First-principles data

* PbNi2O3 (Cmmm), on the lattice of PbPd2O3: GGA-PBEsol total magnetic moment per atom 0.31 μB/atom
* Zr6NiTe2 (P-62m), +1.2% biaxial strain in the (0001) plane: DFT-LDA density of states within about 0.2 eV of the Fermi energy 0.634 states/eV per atom
* NbZr2TiSi8 (Amm2): PET-OMAD-S (machine-learned potential) VRH shear modulus G 93.44 GPa, E_VRH 228.1 GPa, polycrystalline Poisson's ratio ν (Hill average) 0.220, polycrystalline longitudinal elastic wave velocity v_l 7.245 km s⁻¹, polycrystalline transverse sound velocity 4.339 km s⁻¹, Debye temperature Θ_D from the average sound velocity 576.0 K
* CdHg3I8 (P-42m): PBEsol+D3(BJ) electron band mass 0.20 m_e
* Na4MgAg (I422): GGA-PBEsol density of states within about 0.2 eV of the Fermi energy 0.427 states/eV per atom
* cubic K2TeBr6: r²SCAN electron band mass 0.39 m_e
* beta-PbO2 (P42/mnm): GGA-PBE (remark: without LO-TO splitting) highest-frequency Γ mode without LO–TO splitting 580 cm^-1; vs measured: highest zone-centre phonon 653 cm⁻¹ (Raman)
* CaMgGe (F-43m), -3% biaxial strain in the (111) plane: SevenNet-0 (machine-learned potential) strain energy per atom 10.45 meV per atom, avg. in-plane stress (+ = tension) -2.193 GPa
* In3PAsSb (P3m1): PET-OMat-S (machine-learned potential) (remark: without LO-TO splitting) highest-frequency Γ mode without LO–TO splitting 286 cm^-1
* Sb2Se3 (Pnma): PET-OMat-S+D3(BJ) (machine-learned potential) atomic volume 26.4 Å3/atom; vs measured: volume 26.92 Å³/atom (diffraction)
* In3GaSe4 (I-42m), on the lattice of In3GaTe4: DFT-LDA (remark: without LO-TO splitting) highest-frequency Γ mode without LO–TO splitting 236 cm^-1
* In4B2NSb5 (P3m1): r²SCAN (remark: doubtful: it includes the strain energy of another functional's geometry) E_form 0.22 eV atom⁻¹